HSE06 hybrid DFT run on Pt2Ge2TeS (space group P2_1), at 20 GPa finished: calculated lowest direct band-gap energy E_dir = 1.364 eV
HSE06 hybrid DFT run on LaPbO2Cl (space group I4mm) finished: calculated lowest direct band-gap energy E_dir = 4.412 eV
r2SCAN meta-GGA run on ScYN2 (space group P4mm) finished: calculated lowest direct band-gap energy E_dir = 0.438 eV
HSE06 hybrid DFT run on Al2GeS (space group I-42d) finished: calculated lowest direct band-gap energy E_dir = 2.129 eV, hole effective mass mh* harmonically averaged over directions = 0.537 m_e
HSE06 hybrid DFT run on Y2O2ClBr (space group P4mm) (remark: doubtful: it relaxed to a cell whose proportions differ from the given one's by over 8%) finished: calculated lowest direct band-gap energy E_dir = 6.150 eV, hole effective mass mh* harmonically averaged over directions = 0.958 m_e
evGW0@r²SCAN run on Li2BiIO6 (space group Fm-3m) finished: calculated lowest direct band-gap energy E_dir = 4.313 eV
N12 run on stannite-type Cu2ZnSnS4, +0.75% uniaxial strain along [100] finished: calculated lowest direct band-gap energy E_dir = 0.397 eV
DFT (PBEsol) run on Ca4As2ClBr (space group P2/m) finished: calculated lowest direct band-gap energy E_dir = 1.256 eV
DFT-LDA run on ordered Mg0.25Zn0.75O (space group I-42m) finished: calculated lowest direct band-gap energy E_dir = 1.450 eV [experiment: Mg0.25Zn0.75O (alloy, wurtzite, P63mc): band gap 3.8 eV (film, 300 K, optical absorption)]
HSE06+D3(BJ) run on Sc4Se3SCl4 (space group Fmm2), -1% biaxial strain in the (001) plane finished: calculated lowest direct band-gap energy E_dir = 2.296 eV, energy relative to the unstrained structure = 2.130 meV atom⁻¹, mean in-plane stress σ∥ (positive = tensile) = -1.482 GPa
HSE06 hybrid DFT run on LiAu2BiCl6 (space group R-3) finished: calculated lowest direct band-gap energy E_dir = 3.582 eV
DD-r²SCANH+SOC run on Ba3In3Ge2SbO14 (space group P321) finished: calculated lowest direct band-gap energy E_dir = 5.809 eV
DSH run on Na2YBiTe4 (space group P2/m) finished: calculated lowest direct band-gap energy E_dir = 2.260 eV
HSE06 hybrid DFT run on Ga5AlP4Sb2 (space group Pmm2) finished: calculated lowest direct band-gap energy E_dir = 1.076 eV
mBJ run on LiCdPTe4 (space group I-4) finished: calculated lowest direct band-gap energy E_dir = 1.547 eV
HSE06+D3 run on CH3Cl (space group Cmc2_1), at 1.5 GPa finished: calculated lowest direct band-gap energy E_dir = 7.410 eV